DFT results

Compound & Space group & Case & lab value & Method & Remark & Result \\
\hline
trichlorosulfonium tetrachloroaluminate & R3m & - & - & r²SCAN+D4 & - & density 1.87 g/cm³; energy above competing phases 26 meV/atom \\
BaCaH3 & Pm-3m & - & - & DFT-r2SCAN & - & density 3.40 g/cm³; cohesive energy 2.72 eV/atom; states at Fermi level 0.389 per eV per atom \\
zinc phosphorus trisulfide & C2/m & - & - & DFT-r2SCAN & - & hole mass in the lightest direction 0.53 mₑ; hole mass in the heaviest direction 5.03 mₑ; holes' distance to the next band at their edge 0.71 eV; electrons' least distance to the next band, among the states near their edge 1.06 eV; least vertical distance from the holes' band to the next, near its edge, in r2SCAN 0.39 eV \\
antimony triiodide & C2/m & - & - & DFT-r2SCAN & - & magnetic moment 0.00 μB/atom \\
CsRb2Ta(O2)4 & I-42m & - & - & r²SCAN, of the electrons alone, at long wavelengths & - & refractive index 1.634; birefringence 0.024 \\
AgHgGaTe$_3$ (silver mercury gallium telluride) & C222$_1$ & - & - & HSE06+D3 & - & volume 30.7 Å³/atom \\
lutetium monosilicide & Cmcm & - & - & r²SCAN, from the optical spectrum & - & plasma energy of the free electrons 4.25 eV \\
hafnium phosphide & Fm$\bar{3}$m & - & - & DFT-r2SCAN & - & formation energy -1.36 eV/atom \\
RbWB$_3$O$_8$ & P1 & - & - & at 0 K, r²SCAN & - & largest clamped Pockels coefficient r 24.09 pm/V; largest clamped n³r 107.3 pm/V; clamped n³r over the permittivity along the field in the best direction 13.62 pm/V \\
elpasolite Cs$_2$LiLuCl$_6$ & - & - & - & DFT-HSE06 & - & magnetic moment 0.00 μB/atom \\
BaPb$_2$F$_6$ (barium lead fluoride) & I4/mmm & - & - & DFT-HSE06 & without LO-TO splitting & highest zone-center phonon 329 cm-1 \\
Li-Mg-Ru-Ga compound LiMgRuGa & F$\bar{4}$3m & - & - & DFT-PBE & - & volume 14.7 Å³/atom \\
carbon nitride & P$\bar{6}$m2 & - & - & r²SCAN+rVV10 with independent particles and HSE06's gap, at 589 nm & - & birefringence at 589 nm, if that lies below the direct gap 0.770; refractive index at 589 nm, if that lies below the direct gap 2.19 \\
cubic cadmium telluride & - & - & electronic permittivity = 7.25 (zincblende) & DFT-r2SCAN & - & electronic permittivity 7.49 \\
BBaHgO3 & C2/m & - & - & DFT-r2SCAN & - & electronic permittivity 3.65 \\
zinc-blende aluminum antimonide & - & start: r²SCAN & band gap = 1.6 eV (zincblende, 0 K) & GW (G0W0 from r²SCAN) & - & calculated band gap 1.99 eV \\
Mg-Rh compound Mg$_2$Rh & Pnma & - & - & DFT-r2SCAN & - & share of sunlight that a flat surface absorbs 38 %; plasmonic quality −ε1/ε2 at 633 nm 0.57; reflectance at 633 nm 61 %; transmittance of daylight through a film 10 nm thick 35 % \\
TlAgCdSe$_2$ (thallium silver cadmium selenide) & R3m & - & - & r²SCAN+rVV10 & - & magnetic moment 0.00 μB/atom \\
Mg-Cu-Ag compound Mg$_5$CuAg$_3$ & P$\bar{3}$1m & - & - & r²SCAN, from the optical spectrum & - & plasma energy of the free electrons 6.98 eV \\
Sc3CoC4 & Immm & - & - & r²SCAN, from the optical spectrum & - & plasma energy of the free electrons 3.18 eV \\
TlPaO$_3$ (thallium protactinium oxide) & Pm$\bar{3}$m & - & - & DFT-r2SCAN & - & density 9.57 g/cm³; cohesive energy 6.34 eV/atom \\
wolframite-type indium niobate & - & - & - & DFT-r2SCAN & - & density 6.22 g/cm³; energy above competing phases -54 meV/atom; cohesive energy 5.88 eV/atom \\
BaAgO$_2$ (barium silver oxide) & P4/mmm & - & - & DFT-r2SCAN & - & formation energy -1.62 eV/atom \\
alpha-sodium metavanadate & - & - & NaVO3 (Cc): volume = 13.74 Å³/atom (diffraction) & DFT-r2SCAN & - & volume 13.8 Å³/atom \\
antiperovskite Sc$_3$PbB & - & - & - & DFT-r2SCAN & - & magnetic moment 0.00 μB/atom \\
infinite-layer SrFeO2 & P4/mmm & - & - & DFT-r2SCAN & - & density-of-states mass of the electrons 0.515 mₑ; electron mass in the lightest direction 0.162 mₑ; electron mass in the heaviest direction 0.952 mₑ; electrons' distance to the next band at their edge 1.29 eV; density-of-states mass of the holes 5.464 mₑ; hole mass in the lightest direction 0.545 mₑ \\
KTlF$_2$ (potassium thallium fluoride) & R$\bar{3}$m & - & - & DFT-r2SCAN & - & magnetic moment 0.00 μB/atom \\
gamma-sodium molybdate & - & - & Na2MoO4 (cubic, H1_1 type, Fd-3m): density = 3.6 g/cm³ & DFT-r2SCAN & - & density 3.27 g/cm³; energy above competing phases 37 meV/atom; cohesive energy 4.94 eV/atom \\
trigonal magnesium arsenide & - & - & Mg3As2 (Mn2O3 type, Ia-3): density = 3.148 g/cm³; Mg3As2 (cubic, Ia-3): band gap = 2.6 eV & DFT-HSE06 & - & calculated least direct gap 1.69 eV; density 3.49 g/cm³; energy above competing phases 22 meV/atom \\
SbS$_2$ & C2/m & - & - & DFT-HSE06 & - & calculated band gap 1.84 eV \\
Sr$_3$SnTe$_4$ (strontium tin telluride) & Pm$\bar{3}$m & - & - & r²SCAN+rVV10 & - & calculated band gap 0.81 eV \\
HfSeIBr & Pnma & - & - & r²SCAN+rVV10 & - & density 6.00 g/cm³; cohesive energy 4.44 eV/atom \\